Computed values

crystal; space group; system; method; remark; calculated band gap [eV]; experiment
ordered In0.75Al0.25P; Amm2, orthorhombic; -; HSE06+D3(BJ); -; 1.8; In0.75Al0.25P (alloy, P63mc): band gap 2.05 eV (nanostructure, 300 K, cathodoluminescence)
W4Se7Te; Cm; -0.8% uniaxial strain along [010]; GFN1-xTB (tight binding); -; 1.0; -
B2TaNbO8; I-4m2, tetragonal; [110] axis strained uniaxially by -1%; LAK; -; 3.7; -
ordered InSe0.25S0.75; Pm, monoclinic; shear strain of +2.4% between the [001] and [010] directions; HSE03; doubtful: the k-points may have missed a band edge, or a crossing of bands; 1.4; -